MgZnO₂ (P3m1)
functional: HSE06@PBE
calculated E_g^dir: 3.463 eV
experimental value: MgZnO2 (alloy, P63mc): band gap = 4.5 eV (film)

GeZrO4 (P21/m), +2% uniaxial strain along [010], other dimensions held
functional: HSE06@PBE
calculated E_g^dir: 5.810 eV

Ba₂YNbO₆ (P4/mmm)
functional: HSEsol
calculated E_g^dir: 3.519 eV
experimental value: Ba2YNbO6 (Fm-3m): band gap = 3.8 eV (powder, diffuse reflectance)

HfSSe (P3m1), -1.2% biaxial strain in the (0001) plane
functional: HSE06 hybrid DFT
calculated E_g^dir: 2.251 eV

SrLi4CTe (R3m), at 3 GPa
functional: rSCAN
calculated E_g^dir: 0.803 eV

Ge3Si3N8 (C2), +1.5% biaxial strain in the (010) plane
functional: HSE06@PBE
calculated E_g^dir: 4.021 eV

W₃MoS₈ (P6̄m2), +1% uniaxial strain along [1-100]
functional: optB86b-vdW
calculated E_g^dir: 1.461 eV
experimental value: Mo0.25W0.75S2 (alloy, P63/mmc): optical gap = 1.9 eV (1 layer, reflectance contrast at room temperature)

Cd2ZnTe3 (P3m1)
functional: DFT (PBEsol)
calculated E_g^dir: 0.653 eV

cubic SrZrO₃ (Pm3̄m)
functional: TPSS
calculated E_g^dir: 3.777 eV

LaLuAl2O6 (I-42m), -1% uniaxial strain along [110]
functional: r2SCAN0+D4
calculated E_g^dir: 6.424 eV

Ga3AlN4 (Pm), -3% biaxial strain in the (001) plane, other dimensions held
functional: RPBE
calculated E_g^dir: 2.690 eV
experimental value: Ga3AlN4 (alloy, P63mc): band gap = 3.95 eV (film, 106 nm, 300 K, spectroscopic ellipsometry)

Sn₄S₅Se₃, 2D sheet, +1.2% biaxial strain in its plane
functional: r2SCAN meta-GGA
calculated E_g^dir: 1.428 eV

Sc₃InGa₂N₆ (Cm), +1.5% biaxial strain in the (001) plane
functional: DFT (PBE)
calculated E_g^dir: 1.383 eV

Li3Ag2F5 (Immm), -0.8% biaxial strain in the (001) plane
functional: r2SCAN meta-GGA
calculated E_g^dir: 1.601 eV

PbGeSSe (Pmc21), -1.5% biaxial strain in the (010) plane, other dimensions held
functional: GW (G0W0 from PBE)
calculated E_g^dir: 1.105 eV

ScPb₂NbO₆ (Pmm2)
functional: AM05
calculated E_g^dir: 2.395 eV
experimental value: ScPb2NbO6 (alloy, Pm-3m): band gap = 3.2 eV (optical absorption edge)